1. Ga2SeS, isolated sheet: PBE+D3 (remark: doubtful) electron affinity 4.0 eV
2. GaSBr, sheet: DFT-PBE electron effective mass m* 0.74 m_0
3. InGaN2 (P-4m2), +4.5% uniaxial strain along [001]: SevenNet-l3i5 (machine-learned potential) (remark: without LO-TO splitting) highest phonon wavenumber at q = 0 (without LO–TO splitting) 591 1/cm
4. spinel trisilicon tetranitride, -0.75% equibiaxial strain in (001): MACE-MPA-0 (machine-learned potential) E_strained − E_unstrained 1.973 meV per atom, direction-averaged in-plane stress σip (positive for tension) -4.980 GPa
5. zinc-blende SiGe: SCAN (remark: doubtful: it includes the strain energy of another functional's geometry) total energy with respect to the P3m1 structure -7.39 meV per atom
6. La2Co3 (Cmce), uniaxial [001] strain of +1.6%: DFT-PBEsol V/N 18 A^3/atom; vs measured: unstrained La2Co3 (Cmce): volume 19.59 Å³/atom (diffraction)
7. SnGe7 (Amm2), -1% uniaxial strain along [100]: optB88-vdW theoretical band gap 0.0 eV; vs measured: SnGe7 (alloy, Fd-3m): band gap 0.46 eV (film, 295 K, photoluminescence peak)
8. ZrTi2N3 (P-3m1), P3m1 ordering, 33% unlike pairs: optB86b-vdW DOS within ~0.4 eV of EF 0.376 states/eV per atom
9. marcasite-type ruthenium diantimonide: HSE03 theoretical band gap 0.4 eV; vs measured: band gap 0.33 eV (electrical transport)
10. AgCuAl2 (Imm2): DFT-PBE theoretical density 6.088 g/cc, mean nearest-neighbour distance 2.661 Å, lattice constant a 2.900 Å, cell parameter along the b axis 8.529 Å, unit-cell edge length c 4.971 Å, mean distance between the silver site and the 12 closest atoms 2.805 Å
11. Ge3SiO8 (C2): DFT (r2SCAN) V/N 15 A^3/atom
12. In3Sn (Cmmm), -0.75% equibiaxial strain in (010): DFT-PBE lattice constant a 7.160 Å, cell parameter along the b axis 9.127 Å, unit-cell edge length c 3.354 Å, theoretical density 7.019 g/cc, mean nearest-neighbour distance 3.350 Å, minimum distance from In to its nearest neighbors 3.350 Å